Computed values

With DFT (PBEsol), we obtain for Pa3Sb4 [I-43d] (+0.5% uniaxial strain along [110]) a computed energy band gap of 0.00 eV. Calculations on Al3BN4 [P-43m] with GW (G0W0 from PBEsol) yield a computed energy band gap of 4.67 eV. Calculations on NaKNiF4 [I4mm] (+1.2% biaxial strain in the (001) plane) with LDA+U yield a computed energy band gap of 3.06 eV. Calculations on Sr3ZrSn2O9 [Cmmm] (-2% biaxial strain in the (010) plane) with DFT (PBE) yield a computed energy band gap of 2.73 eV. Calculations on Hf2ZrS6 [R-3] (+2% biaxial strain in the (0001) plane, other dimensions held) with GW (G0W0 from PBE) yield a computed energy band gap of 1.77 eV. Calculations on FeB-type YNi [Pnma] with SCAN yield a computed energy band gap of 0.00 eV. Calculations on rock-salt GaN with HSEsol yield a computed energy band gap of 1.76 eV. Experiment gives GaN (2H, P63mc) a band gap of 3.4 eV. Calculations on Sn2CO6 [C222] (at 12 GPa) with HSE06@PBE yield a computed energy band gap of 3.14 eV. Calculations on K2TeBrF6 [Fm-3m] with DFT (LDA) yield a computed energy band gap of 0.00 eV. Calculations on In3P2As [I-4m2] with MS2 yield a computed energy band gap of 0.48 eV. With PBEsol0, we obtain for Na4H3F [P4/mmm] (+0.75% shear strain between [110] and [001]) a computed energy band gap of 5.68 eV. Calculations on CoNi2B3 [Amm2] (+2% biaxial strain in the (001) plane) with DFT (r2SCAN) yield a computed energy band gap of 0.00 eV. With DFT (LDA), we obtain for CdCo2O4 [Pmmn] a computed energy band gap of 0.20 eV. With DFT (r2SCAN), we obtain for BaHfO2F2 [R3m] a computed energy band gap of 5.01 eV. With DFT (PBE), we obtain for a freestanding sheet of ZrTiSnSe6 (+2.4% biaxial strain in its plane) a computed energy band gap of 0.45 eV. With HSE06+D3(BJ), we obtain for BiSbSe3 [Cm] (remark: doubtful: the step to a band edge, which was taken from another method's bands, may not hold here) a computed energy band gap of 0.64 eV. Calculations on ordered Mg0.75Zn0.25O [Pm-3m] (+1.2% uniaxial strain along [111]) with HSE06@PBE yield a computed energy band gap of 4.15 eV. Calculations on rutile GeO2 [P42/mnm] (+3% biaxial strain in the (001) plane) with HSE06@PBE yield a computed energy band gap of 2.78 eV. In experiments on unstrained GeO2 (rutile, P42/mnm), the band gap is 4.68 eV (10 K, optical absorption). With LAK, we obtain for TiNi2In [Fm-3m] (+0.75% biaxial strain in the (001) plane) a computed energy band gap of 0.00 eV. Calculations on ordered Si1.5Ge1.5N4 [Pm] (-0.5% biaxial strain in the (001) plane) with DFT (PBE) yield a computed energy band gap of 3.14 eV. With HSEsol, we obtain for 3R-GaSe (remark: doubtful: the step to a band edge, which was taken from another method's bands, may not hold here) a computed energy band gap of 1.45 eV. In the lab, it shows a band gap of 2.0 eV. With GW (G0W0 from PBE), we obtain for MgI2 [R-3m] (+3% biaxial strain in the (0001) plane) a computed energy band gap of 4.68 eV. Calculations on ordered Ge0.3Si0.7 [Imm2] (at 6 GPa) with DFT (PBE) yield a computed energy band gap of 0.31 eV. Experiment gives Ge0.3Si0.7 (alloy, amorphous) an optical gap of 1.55 eV (film, hydrogenated (a-Si1-xGex:H), glow discharge). Calculations on cubic CsI (-3.6% biaxial strain in the (110) plane, other dimensions held) with DFT (PBE) yield a computed energy band gap of 3.83 eV. Experimentally, CsI (Pm-3m) has a band gap of 6.14 eV (at 9 K, by three-photon spectroscopy, on a single crystal).